First-principles data

In the lab, Cs4PbBr6 (R-3c) shows a highest zone-centre phonon of 126 cm⁻¹ (film, Raman spectroscopy).
Q: What does BEEF-vdW give for zero-dimensional perovskite Cs4PbBr6 (remark: without LO-TO splitting)?
A: The highest-frequency Γ mode without LO–TO splitting is 113 cm⁻¹.

Measurements on ZnCr2O4 (Fd-3m) find a highest zone-centre phonon of 692 cm⁻¹ (cubic spinel, single crystal, Raman scattering).
Task: estimate the revPBE+D3 result for ZnCr2O4 (Fd-3m) (remark: without LO-TO splitting).
Answer: highest-frequency Γ mode without LO–TO splitting 665 cm⁻¹

Experimentally, NbC (Fm-3m) has a zone-centre TO phonon of 17 THz (zone-centre optical mode, TO and LO not distinguished).
Q: What does r²SCANh give for rock-salt NbC (Fm-3m) (remark: without LO-TO splitting)?
A: The highest-frequency Γ mode without LO–TO splitting is 522 cm⁻¹.

Task: estimate the revPBE+D3 result for calcite-type FeBO3 (R-3c) (remark: D3 may have made this false; without LO-TO splitting).
Answer: highest-frequency Γ mode without LO–TO splitting 1174 cm⁻¹

Q: What does AM05 give for gurimite (Ba3V2O8) (remark: without LO-TO splitting)?
A: The highest-frequency Γ mode without LO–TO splitting is 858 cm⁻¹.

Q: What does PBE+U give for 1T-VSe2 (P-3m1) (remark: without LO-TO splitting)?
A: The highest-frequency Γ mode without LO–TO splitting is 283 cm⁻¹.

As measured, TiS3 (P21/m) has a highest zone-centre phonon of 559 cm⁻¹ (Ag diatomic S-S stretch, Raman).
Task: estimate the GGA-PBE result for TiS3 (P2_1/m) (remark: without LO-TO splitting).
Answer: highest-frequency Γ mode without LO–TO splitting 546 cm⁻¹

Experiment gives MnTiO3 (R-3) a highest zone-centre phonon of 684 cm⁻¹ (ilmenite, ceramic, 300 K, Raman spectroscopy).
Task: estimate the r²SCAN+U result for MnTiO3-I (remark: without LO-TO splitting).
Answer: highest-frequency Γ mode without LO–TO splitting 676 cm⁻¹

When Mg (P63/mmc) is measured, the highest zone-centre phonon is 7.23 THz (hcp, 290 K, Γ3+ mode, from force-constant fit to measured phonon data).
Q: What does HSE06+D3 give for hcp Mg (P63/mmc) (remark: without LO-TO splitting)?
A: The highest-frequency Γ mode without LO–TO splitting is 292 cm⁻¹.

Q: What does PBE+D3 give for monoclinic KYbW2O8 (remark: without LO-TO splitting)?
A: The highest-frequency Γ mode without LO–TO splitting is 907 cm⁻¹.

In experiments on Sr2TiO4 (I4/mmm), the highest zone-centre phonon is 578 cm⁻¹ (powder, Raman).
Q: What does PBE0 give for Ruddlesden-Popper Sr2TiO4 (I4/mmm) (remark: without LO-TO splitting)?
A: The highest-frequency Γ mode without LO–TO splitting is 577 cm⁻¹.

When ZnWO4 (P2/c) is measured, the highest zone-centre phonon is 906.9 cm⁻¹ (Raman scattering).
Q: What does HSE give for monoclinic ZnWO4 (remark: without LO-TO splitting)?
A: The highest-frequency Γ mode without LO–TO splitting is 927 cm⁻¹.

Task: estimate the AM05 result for rock-salt LaS (Fm-3m) (remark: without LO-TO splitting).
Answer: highest-frequency Γ mode without LO–TO splitting 264 cm⁻¹

Measurements on ZnS (F-43m) find a highest zone-centre phonon of 277 cm⁻¹ (Raman scattering at room temperature).
Q: What does HSE give for zinc-blende ZnS (F-43m) (remark: without LO-TO splitting)?
A: The highest-frequency Γ mode without LO–TO splitting is 271 cm⁻¹.

Q: What does rVV10 give for Rb2ZrF6 (P-3m1) (remark: without LO-TO splitting)?
A: The highest-frequency Γ mode without LO–TO splitting is 557 cm⁻¹.

Measurements on KCoF3 (Pm-3m) find a highest zone-centre phonon of 423 cm⁻¹ (at room temperature, by infrared reflectivity, on a single crystal).
Q: What does revPBE+D3 give for perovskite KCoF3 (remark: without LO-TO splitting)?
A: The highest-frequency Γ mode without LO–TO splitting is 381 cm⁻¹.

Experimentally, Sb2Te3 (R-3m) has a highest zone-centre phonon of 165 cm⁻¹ (rhombohedral, Raman spectroscopy).
Q: What does vdW-DF-cx give for rhombohedral Sb2Te3 (remark: without LO-TO splitting)?
A: The highest-frequency Γ mode without LO–TO splitting is 165 cm⁻¹.

In experiments on CaF2 (Fm-3m), the highest zone-centre phonon is 320 cm⁻¹ (fluorite, Raman spectroscopy).
Task: estimate the r²SCAN+D4 result for CaF2 (Fm-3m) (remark: without LO-TO splitting).
Answer: highest-frequency Γ mode without LO–TO splitting 331 cm⁻¹

Q: What does revTPSS give for wurtzite CdSe (P63mc) (remark: without LO-TO splitting)?
A: The highest-frequency Γ mode without LO–TO splitting is 178 cm⁻¹.

Task: estimate the r²SCAN+D4 result for Ba2CuTeO6 (C2/m) (remark: without LO-TO splitting).
Answer: highest-frequency Γ mode without LO–TO splitting 703 cm⁻¹

In the lab, Nd2CuO4 (I4/mmm) shows a highest zone-centre phonon of 511 cm⁻¹ (tetragonal T' structure, single crystal, infrared reflectivity).
Task: estimate the PET-OMat, harmonic, on a structure that the potential relaxed and DFT didn't result for T′-Nd2CuO4 (I4/mmm) (remark: without LO-TO splitting).
Answer: highest-frequency Γ mode without LO–TO splitting 493 cm⁻¹

Experimentally, HgTe (zinc blende, F-43m) has a highest zone-centre phonon of 116 cm⁻¹ (film, 1.5 K, resonant Raman scattering).
Q: What does revTPSS give for HgTe (F-43m) (remark: without LO-TO splitting)?
A: The highest-frequency Γ mode without LO–TO splitting is 98 cm⁻¹.

Experimentally, GaP (F-43m) has a highest zone-centre phonon of 365 cm⁻¹ (zincblende, quoted experimental phonon frequency).
Task: estimate the r²SCANh result for zinc-blende GaP (F-43m) (remark: without LO-TO splitting).
Answer: highest-frequency Γ mode without LO–TO splitting 364 cm⁻¹

Task: estimate the GGA-PBE result for CdSiP2 chalcopyrite (remark: without LO-TO splitting).
Answer: highest-frequency Γ mode without LO–TO splitting 459 cm⁻¹